FeSi2 (space group P4/mmm), (101) surface, 11.9 Å film
functional: r²SCAN
workfunction: 4.58 eV
observed: FeSi2 (Cmce): work function 4.7 eV (film, ultraviolet photoelectron spectroscopy)

trigonal AuSnAs (space group P3m1), (11-20) face, 7.8 Å film
functional: GGA-PBEsol
average DOS within approximately ±0.2 eV of the Fermi level: 0.458 states/eV per atom

trigonal Fe2Si (space group P-3m1), Pt_Si, 1 in 12
functional: GGA-PBEsol
average DOS within approximately ±0.4 eV of the Fermi level: 0.770 states/eV per atom
electron spin polarization in an energy window around E_F: 20.07 %
net spin magnetization integrated over the cell: 25.92 Bohr magnetons
maximum local spin moment: 2.532 Bohr magnetons

hexagonal ordered Ta0.5Nb0.5WS4 (space group P-6m2), V_Ta⁰, 48-atom cell, from the pure elements
functional: PET-MAD-S 1.6 (machine-learned potential)
remark: doubtful: it includes the strain energy of another functional's geometry
formation energy E_f: 5.61 eV

tetragonal YZnNiGe2 (space group I-4m2), (100) face, 4.0 Å film
functional: r2SCAN+rVV10
remark: doubtful
average DOS within approximately ±0.2 eV of the Fermi level: 0.310 states/eV per atom

1T-TiSe2, Ir_Ti, 1 in 9
functional: TM
remark: doubtful: it includes the strain energy of another functional's geometry
ΔE_sub: 2.76 eV

AgF (space group P63/mmc), Mg substituting for Ag, 1 in 18
functional: GGA-PBEsol
average DOS within approximately ±0.4 eV of the Fermi level: 0.047 states/eV per atom

orthorhombic InAlBP3 (space group Imm2)
functional: r²SCAN
formation energy from the elements: -0.23 eV atom⁻¹